Calculated properties

Crystal & Symmetry & Theory & Mean atomic volume [Å3/atom] & lab value \\
\hline
Ga₃₃O₄₇ & Pm & r2SCAN & 11 & - \\
Ag₂CuVO₄ & Cc & r2SCAN & 13 & - \\
KLi₂P & Pmmn & HSE06 & 22 & - \\
HgSn₃Se₇ & R3̄ & r2SCAN+rVV10 & 27 & - \\
Ca3IrO6 & R-3 & r2SCAN & 14 & - \\
Sc2Hf3Ir3Cu2Sn2Sb3 & R3m & r2SCAN & 20 & - \\
Sc₆Nb₃C₈ & P1 & r2SCAN & 13 & - \\
Cs3B2C6 & R-3m & r2SCAN+rVV10 & 33 & - \\
Nb4MoC5 & I4/m & r2SCAN & 11 & - \\
SbS₂ & C2/m & r2SCAN+D4 & 24 & - \\
Cs₈(N₃)₇(OH) & Pmm2 & r2SCAN & 22 & - \\
calcium pyroarsenate & P1̄ & r2SCAN & 13 & - \\
MgHf₁₂N₆S₁₂ & P3̄1m & r2SCAN & 17 & - \\
TmHfN2 & I41/amd & r2SCAN & 12 & - \\
purple plague (AuAl2) & Fm-3m & revTPSS & 18 & volume 18.00 Å³/atom (diffraction) \\
Ca₅Pd₂₄Ag₃ & Cmm2 & r2SCAN & 16 & - \\
Hf₂AlN MAX phase & P6₃/mmc & r2SCAN+rVV10 & 16 & - \\
Zr₁₂As₁₃ & P2/m & r2SCAN & 21 & - \\
La₃SiN & Pm3̄m & r2SCAN & 25 & - \\
La4CrHfRu2O12 & P21/c & r2SCAN & 13 & - \\
YFeWO₆ & Pna2₁ & r2SCAN+U & 12 & - \\
barium telluride & R3̄m & r2SCAN+rVV10 & 43 & BaTe (Fm-3m): volume 42.62 Å³/atom (diffraction) \\
LiMgGeSe₃ & P3̄1m & r2SCAN & 22 & - \\
Ta₂Nb₄SbS₇ & Pm & r2SCAN & 21 & - \\